manganese oxide (MnO) (I-4m2, #119) was studied in r²SCAN+U, where its average volume per atom equals 13 A^3/atom. When MnO (Fm-3m) is measured, the volume is 10.97 Å³/atom (diffraction). Within HSE06, CsCuFe2Se3S (Pc) is found to have a calculated band gap Eg of 1.6 eV. niobium vanadium oxide (Nb2VO7) (Pnna, #52) was studied in r²SCAN+U+rVV10, where its calculated band gap Eg equals 0.8 eV. molybdenum rhenium hydride (Mo2Re2H3) (Pbam, #55) was studied in r2SCAN, where its elastic shear modulus equals 199 GPa and its Young modulus equals 494 GPa. palladium titanium oxide (Pd3TiO5) (P2/m, #10) was studied in HSE06, where its average volume per atom equals 12 A^3/atom. Within r²SCAN+rVV10, Cu2Hg2SiSe5 (C2221) is found to have a density of 6.84 g/cm3, an energy relative to the most stable decomposition products of 67 meV per atom, a cohesive energy Ec of 3.06 eV per atom and a density of states at the Fermi energy of 0.14 per eV per atom. Within r²SCAN+D4, La4SbO4I (C2/m, #12) is found to have a ΔEf of -3.2 eV per atom. TcClF3 (P2_1/c, #14) was studied in r²SCAN+rVV10, where its average volume per atom equals 17 A^3/atom. aluminum ruthenium oxide (AlRuO3) (Pc, #7) was studied in r2SCAN, where its average volume per atom equals 10 A^3/atom. Within r2SCAN, chromium hafnium nitride (CrHf3N3) (P4/mmm, #123) is found to have an elastic shear modulus of 176 GPa and a Young modulus of 431 GPa. zirconium platinum silicide (Zr4PtSi4) (Amm2, #38) was studied in the RPA on formation and cohesion (on r²SCAN's orbitals) (remark: from hcp Zr), where its RPA-calculated E_form equals -0.99 eV per atom. lanthanum bismuth zinc oxide (LaBiZnO4) (P2_12_12_1, #19) was studied in r²SCAN+rVV10, where its average volume per atom equals 15 A^3/atom.